Simulation summary

## fcc gold
revTPSS results
polycrystalline shear modulus G: 30.2 GPa
isotropic Young's modulus: 85.8 GPa
ν (polycrystalline): 0.419
elastic stiffness constant C11: 199 GPa
elastic stiffness constant C12: 166 GPa
elastic stiffness constant C13: 166 GPa
measured: shear modulus = 28 GPa (fcc, 293 K), Young's modulus = 81 GPa (fcc), Poisson's ratio = 0.42 (fcc), C11 = 186 GPa (fcc, single crystal, 298 K), C12 = 157 GPa (fcc, single crystal, 298 K)

## LaNi12B6 (Cmc21)
PBE0 results
magnetic moment: 0.00 μB/atom

## alpha-divanadium pentoxide
r2SCAN+D4 results
lattice parameter a: 3.535 Å
cell parameter along the b axis: 11.542 Å
lattice parameter c: 4.278 Å
measured: a = 11.52 Å (oP14, on the paper's own axes)

## NiAs-type AuSn
r2SCAN+D4 results
E_form: -0.13 eV per atom
measured: formation enthalpy = -30.5 kJ/mol (at 273 K, by metal solution calorimetry)

## zircon-type yttrium orthoarsenate, at the r²SCAN equilibrium geometry
G0W0 from HSE06 results
calculated min. direct gap: 7.67 eV

## La4FeSb2S10 (Pbcm)
DFT (LDA) results
lattice parameter a: 14.798 Å
cell parameter along the b axis: 7.439 Å
lattice parameter c: 12.886 Å
measured: a = 15.066, b = 7.59, c = 13.341 Å (293 K, diffraction, on the paper's own axes)

## LiNbO3-type lithium metatantalate
MS2 results
E_form: -2.75 eV per atom
measured: formation enthalpy = -1416 kJ/mol (rhombohedral, powder, 298 K, oxide melt solution calorimetry with thermochemical cycle)

## rock-salt europium monotelluride
revPBE+D3 results
elastic stiffness constant C33: 113 GPa
elastic stiffness constant C44: 14.9 GPa
elastic stiffness constant C66: 14.9 GPa
measured: C44 = 16.3 GPa (77.6 K)